Relaxed structures from a DFT study of N on O's site in PbZrO3 (Pbam)

They can include metastable forms and reference structures, such as a clean host or a free molecule. Learned potentials proposed many of the starting structures, and made any amorphous part.

A periodic cell (1 N, 47 O, 16 Pb and 16 Zr atoms, net moment 1 μB), relaxed in DD-RSH-CAM:
80
Lattice="-5.9157 0 8.2202 5.9157 0 8.2202 0 11.8259 0" pbc="T T T"
O -0.203 9.001 1.842
O 0.249 2.771 1.903
N 0.029 5.934 2.277
O -0.016 11.819 2.366
Pb -1.862 4.398 3.896
Pb 1.746 7.259 3.934
Pb 1.088 1.482 4.063
O -1.304 1.779 4.107
O 1.681 4.101 4.119
O -1.685 7.715 4.123
O 1.287 10.07 4.108
Pb -1.078 10.324 4.208
O 2.951 5.917 5.824
O -2.972 5.937 5.887
O -0.012 11.823 5.852
O 0.03 5.92 6.05
O 2.952 0.008 6.059
Zr 4.362 1.442 6.149
Zr -1.541 1.462 6.149
Zr 1.565 10.38 6.149
O -2.935 11.821 6.062
Zr 1.426 4.449 6.16
Zr -1.391 7.324 6.156
Zr -4.364 10.425 6.156
O 3.175 3.105 6.324
O -3.194 8.728 6.326
O -0.214 9.007 6.333
O 0.195 2.83 6.372
O -2.775 3.07 6.395
O 2.796 8.785 6.423
Pb -4.797 1.592 8.137
Pb 4.79 10.206 8.148
O -1.183 1.299 8.227
O 4.706 1.327 8.22
Pb 1.127 1.605 8.216
Pb -1.809 4.266 8.17
Pb 4.124 4.323 8.244
O -4.15 4.619 8.227
O 1.78 4.601 8.225
O -1.766 7.217 8.21
O 4.143 7.163 8.214
Pb -4.079 7.548 8.191
Pb 1.821 7.564 8.168
Pb -1.133 10.194 8.208
O -4.708 10.528 8.211
O 1.171 10.563 8.209
O 2.728 8.767 10.045
O 0.263 2.795 10.139
O -2.691 3.091 10.09
O -3.183 8.715 10.089
O -0.214 9.019 10.078
O 3.24 3.144 10.155
Zr -1.551 1.391 10.277
Zr 4.378 1.413 10.273
Zr -4.426 4.363 10.271
Zr 1.394 4.509 10.26
Zr -1.403 7.363 10.285
Zr 4.42 7.456 10.275
Zr -4.388 10.363 10.282
Zr 1.524 10.407 10.273
O -2.99 0.003 10.379
O 2.92 0.042 10.372
O -0.022 5.898 10.363
O -0.011 0.002 10.566
O -2.948 5.919 10.624
O 2.95 5.908 10.589
Pb 1.089 1.598 12.24
O -1.3 1.781 12.328
O 1.676 4.124 12.322
O -1.583 7.72 12.318
O 1.295 10.047 12.33
Pb -1.837 4.354 12.37
Pb -1.089 10.221 12.369
Pb 1.852 7.471 12.466
O -0.012 11.819 14.149
O 0.006 5.914 14.266
Zr 1.431 4.475 14.373
Zr -1.436 7.337 14.352
O -0.212 9 14.539
O 0.203 2.834 14.55

A periodic cell (1 N, 47 O, 16 Pb and 16 Zr atoms, charge -1), relaxed in DD-RSH-CAM with forces of up to 0.12 eV/Å left:
80
Lattice="-5.9157 0 8.2202 5.9157 0 8.2202 0 11.8259 0" pbc="T T T"
O 0.21 2.805 1.905
O -0.198 9.011 1.893
Zr 1.417 4.439 2.044
Zr -1.413 7.387 2.045
N -0.002 5.909 2.403
O 0.001 11.823 2.351
Pb -1.59 4.571 3.773
Pb 1.602 7.242 3.791
Pb 1.079 1.495 4.105
O -1.282 1.73 4.111
O 1.688 4.082 4.134
O -1.683 7.739 4.136
O 1.287 10.088 4.112
Pb -1.072 10.329 4.129
O 2.979 5.875 5.89
O -2.981 5.952 5.897
O 0 11.821 5.893
O 0.003 5.911 5.999
Zr -1.554 1.462 6.144
Zr 1.561 10.362 6.146
O -2.945 11.824 6.063
O 2.954 11.823 6.062
Zr 4.37 1.42 6.162
Zr 1.416 4.472 6.164
Zr -1.409 7.344 6.165
Zr -4.363 10.406 6.162
O 3.163 3.07 6.347
O -3.162 8.75 6.342
O 0.191 2.828 6.361
O -0.191 8.995 6.357
O -2.82 3.025 6.455
O 2.822 8.797 6.458
Pb 4.099 4.315 8.15
O -1.183 1.272 8.225
O 4.701 1.305 8.225
Pb -4.789 1.637 8.156
Pb 1.124 1.61 8.186
Pb -1.843 4.253 8.195
O -4.152 4.65 8.234
O 1.773 4.6 8.221
O -1.769 7.221 8.22
O 4.154 7.163 8.234
Pb -4.093 7.513 8.151
Pb 1.846 7.568 8.198
Pb -1.118 10.212 8.186
Pb 4.795 10.187 8.158
O -4.696 10.516 8.222
O 1.186 10.555 8.222
O 0.241 2.792 10.098
O -2.702 3.076 10.085
O 3.225 3.142 10.141
O -3.212 8.685 10.136
O 2.716 8.755 10.074
O -0.226 9.024 10.088
Zr -1.536 1.402 10.276
Zr 4.375 1.436 10.278
Zr 1.4 4.473 10.293
O -0.004 5.907 10.335
Zr -1.395 7.358 10.294
Zr -4.372 10.381 10.28
Zr 1.538 10.415 10.277
O 2.947 0.022 10.385
O -2.952 11.807 10.387
O -2.949 5.912 10.646
O 2.949 5.914 10.645
O -0.001 11.824 10.586
Pb 1.085 1.618 12.298
O -1.292 1.786 12.334
O 1.495 4.118 12.326
Pb -1.865 4.356 12.344
O -1.499 7.705 12.327
O 1.297 10.037 12.334
Pb -1.078 10.211 12.324
Pb 1.872 7.46 12.367
O -0.001 11.82 14.137
Zr 1.445 4.486 14.335
O 0.002 5.912 14.319
Zr -1.444 7.333 14.336
O 0.194 2.83 14.585
O -0.194 8.992 14.579

A periodic cell (1 N, 47 O, 16 Pb and 16 Zr atoms, charge +3), relaxed in DD-RSH-CAM with forces of up to 0.26 eV/Å left:
80
Lattice="-5.9157 0 8.2202 5.9157 0 8.2202 0 11.8259 0" pbc="T T T"
O 0.333 2.58 1.921
O -0.215 9.084 1.99
N -0.339 5.513 2.059
O 0.666 6.219 2.1
O 0.012 11.776 2.488
Pb -1.119 10.333 3.935
Pb -1.877 4.145 4.038
O 1.787 4.42 4.035
Pb 1.144 1.272 4.067
O -1.301 1.802 4.12
O -1.606 7.532 4.134
O 1.375 10.039 4.127
Pb 1.88 7.738 4.202
O 0.014 11.81 5.848
O 2.992 0.007 6.007
Zr 1.439 4.457 6.063
O -3.025 6.041 6.097
Zr -4.281 10.378 6.125
O -2.937 0.049 6.186
Zr 4.408 1.421 6.17
Zr -1.492 1.46 6.157
O 3.22 3.142 6.245
O -2.692 3.156 6.249
Zr -4.459 4.417 6.216
Zr -1.358 7.377 6.153
O 2.786 8.732 6.221
Zr 1.576 10.431 6.195
O 0.211 2.87 6.325
O 0.013 5.888 6.256
O 2.958 5.939 6.364
O -3.024 8.797 6.372
O -0.086 8.938 6.438
Pb 1.828 7.375 7.937
Pb -4.744 1.365 8.012
Pb -1.619 4.49 8.007
Pb -4.054 7.404 7.951
Pb 4.034 4.373 8.053
Pb 4.817 10.102 8.132
Pb -1.081 10.309 8.086
O -1.14 1.308 8.23
O 4.717 1.272 8.222
Pb 1.196 1.778 8.228
O 1.7 4.377 8.236
O 4.309 7.448 8.221
O -4.702 10.527 8.224
O 1.237 10.62 8.227
O -4.057 4.632 8.306
O -1.774 7.107 8.302
O -0.104 9.024 10.104
Zr -1.52 1.392 10.248
Zr 4.398 1.437 10.246
O 0.281 2.769 10.229
Zr -4.409 4.084 10.237
O -3.145 8.623 10.246
O 2.852 8.855 10.245
Zr -4.328 10.308 10.248
O 3.244 3.132 10.257
O -2.625 3.159 10.252
Zr 1.376 4.554 10.271
O -0.192 5.815 10.33
Zr -1.287 7.536 10.265
Zr 4.342 7.524 10.255
Zr 1.576 10.414 10.273
O -2.983 0.013 10.363
O 2.766 6.081 10.428
O 2.963 0.046 10.451
O 0 0.011 10.656
Pb 1.18 1.55 12.122
O -1.287 1.79 12.342
O -1.709 7.422 12.299
O 1.343 10.133 12.348
Pb -1.67 4.129 12.362
O 1.681 4.293 12.357
Pb 1.905 7.309 12.364
Pb -1.008 10.41 12.437
O 0.012 11.812 14.174
Zr -1.335 7.319 14.347
O 0.02 5.865 14.388
O -0.12 8.964 14.48
O 0.205 2.843 14.592

A periodic cell (48 O, 16 Pb and 16 Zr atoms), relaxed in DD-RSH-CAM with forces of up to 0.12 eV/Å left:
80
Lattice="-5.9157 0 8.2202 5.9157 0 8.2202 0 11.8259 0" pbc="T T T"
Zr 1.414 4.503 2.034
Zr -1.431 7.314 2.049
O 0.211 2.808 2.115
O 0 5.915 2.141
O -0.224 9.016 2.098
O 0.012 11.814 2.33
Pb 1.13 1.609 3.868
Pb -1.851 4.239 3.896
Pb 1.835 7.553 3.881
Pb -1.117 10.244 3.877
O -1.265 1.666 4.145
O 1.663 4.29 4.146
O -1.689 7.528 4.145
O 1.29 10.124 4.127
Zr 1.402 4.469 6.138
Zr -1.409 7.359 6.144
Zr 1.57 10.414 6.132
O 2.964 0.003 6.152
Zr -1.528 1.44 6.151
Zr 4.377 1.41 6.155
Zr -4.376 10.433 6.159
O -0.057 11.732 6.235
O 0.172 2.84 6.328
O -2.781 3.059 6.288
O 3.153 3.088 6.271
O -0.009 5.896 6.27
O 2.776 8.746 6.289
O -3.109 8.765 6.313
O -0.135 8.928 6.326
O -2.919 11.805 6.251
O -2.945 5.883 6.37
O 2.939 5.921 6.419
Pb -1.844 4.4 7.942
Pb 1.785 7.519 7.942
Pb -1.123 10.307 7.893
Pb -4.782 1.728 8.041
Pb 4.078 4.331 7.957
Pb -4.048 7.571 8.038
Pb 1.134 1.752 8.136
Pb 4.784 10.045 8.13
O 4.661 1.531 8.25
O 1.274 10.301 8.241
O -1.229 1.467 8.264
O 1.67 4.248 8.256
O -4.239 4.294 8.251
O -1.692 7.426 8.265
O 4.258 7.568 8.258
O -4.667 10.246 8.256
Zr 4.367 1.421 10.25
Zr 1.546 10.395 10.235
Zr -1.551 1.429 10.26
O 0.22 2.793 10.313
Zr 1.412 4.494 10.264
Zr -1.393 7.337 10.258
O -3.16 8.723 10.332
Zr -4.347 10.397 10.259
O -2.787 3.046 10.391
O 3.15 3.05 10.375
O -0.007 5.89 10.367
O 2.96 5.895 10.431
O 2.77 8.756 10.369
O -0.156 8.959 10.418
O -2.953 11.821 10.39
O 2.982 11.8 10.384
O -2.962 5.896 10.469
O 0.006 11.811 10.58
Pb 1.098 1.574 12.148
Pb -1.848 4.241 12.127
Pb 1.816 7.624 12.121
Pb -1.076 10.213 12.148
O -1.258 1.693 12.363
O 1.679 4.288 12.356
O -1.719 7.519 12.371
O 1.321 10.142 12.373
O 0.044 0.043 14.395
Zr 1.393 4.497 14.351
Zr -1.406 7.356 14.361
O 0.166 2.877 14.54
O -0.031 5.898 14.457
O -0.173 8.976 14.504
